Compound  Space group  measured  Method  V/N [Å³ per atom]
PbSbO2Br  I4mm  -  MACE-MPA-0 (machine-learned potential)  20.7
TiGe2O6  C2  -  MACE-MPA-0+D3(BJ) (machine-learned potential)  15.3
Rb2SnBr3Cl3  Fmm2  -  r2SCAN+D3(BJ)-ATM  31.1
RhCoAl2  P4/mmm  -  SevenNet-l3i5 (machine-learned potential)  12.7
Mg-Ti-Ni-Bi compound MgTiNi2Bi2  R3m  -  DFT-PBEsol  18.7
hcp silver  -  volume = 17.81 Å³/atom (diffraction)  DFT-PBEsol  16.7
TaNiSi (tantalum nickel silicide)  F-43m  -  DFT-PBEsol  14.7
Ga3Al2As5  R3m  -  MACE-MPA-0+D3(BJ) (machine-learned potential)  22.8
Sr4Pt3AuAs4 (strontium platinum gold arsenide)  P6_3/mmc  -  MACE-MPA-0 (machine-learned potential)  24.3
half-Heusler YNiBi  F-43m  -  DFT-PBEsol  21.8
WMoO6 (tungsten molybdenum oxide)  P4cc  -  MACE-MPA-0 (machine-learned potential)  14.4
rutile MgF2  P42/mnm  volume = 10.88 Å³/atom (diffraction)  SevenNet-l3i5 (machine-learned potential)  11.3